1. AgCd2InSe4 (space group I-42m), Zr_In, on 1 of 4 sublattice sites: HSE06 hybrid DFT (remark: doubtful: the moment doesn't fit the electron count, so bands are partly filled on this k-mesh) calculated widest gap near the Fermi level 1.412 eV, calculated gap between filled and empty levels 0.000 eV, net spin moment of the cell 0.750 μB, largest spin moment on one atom 0.456 μB
2. In3GaN4 (space group P-4m2), neutral N interstitial, 32-atom cell: HSE06 hybrid DFT (remark: doubtful: the moment doesn't fit the electron count, so bands are partly filled on this k-mesh) calculated widest gap near the Fermi level 0.503 eV, calculated gap between filled and empty levels 0.000 eV, net spin moment of the cell 1.25 μB, largest spin moment on one atom 0.322 μB
3. MgCd3Te4 (space group Pm), neutral V_Cd (site 1 of 3), supercell of 32 atoms: r2SCAN+rVV10 (remark: doubtful: the moment doesn't fit the electron count, so bands are partly filled on this k-mesh) calculated widest gap near the Fermi level 1.504 eV, calculated gap between filled and empty levels 0.000 eV
4. Y2Sc3In3N8 (space group Cmm2), O_N (next to 1 In, 3 Sc and 2 Y), on 1 of 16 sublattice sites: HSE06 hybrid DFT calculated widest gap near the Fermi level 2.317 eV, calculated gap between filled and empty levels 0.000 eV
5. silver thioaluminate (AgAlS2) (space group R-3m), Cu_Ag, 25% Cu doping: r2SCAN meta-GGA calculated widest gap near the Fermi level 2.035 eV, calculated gap between filled and empty levels 2.035 eV; vs observed: AgAlS2 (I-42d): band gap 3.19 eV (the energy of the direct band-edge exciton, at 300 K, by thermoreflectance spectroscopy, on a single crystal)
6. AgCo2GaF8 (space group Cmmm): HSEsol (remark: not the ground state) calculated widest gap near the Fermi level 3.105 eV, calculated gap between filled and empty levels 3.105 eV, largest spin moment on one atom 2.788 μB
7. Rb2Li2ZrTe4 (space group C2), neutral V_Rb, supercell of 36 atoms: HSE06 hybrid DFT calculated widest gap near the Fermi level 2.322 eV, calculated gap between filled and empty levels 0.000 eV
8. CsAuTe2Se (space group C2/c), neutral V_Cs, supercell of 40 atoms: HSE06 hybrid DFT calculated widest gap near the Fermi level 1.134 eV, calculated gap between filled and empty levels 0.000 eV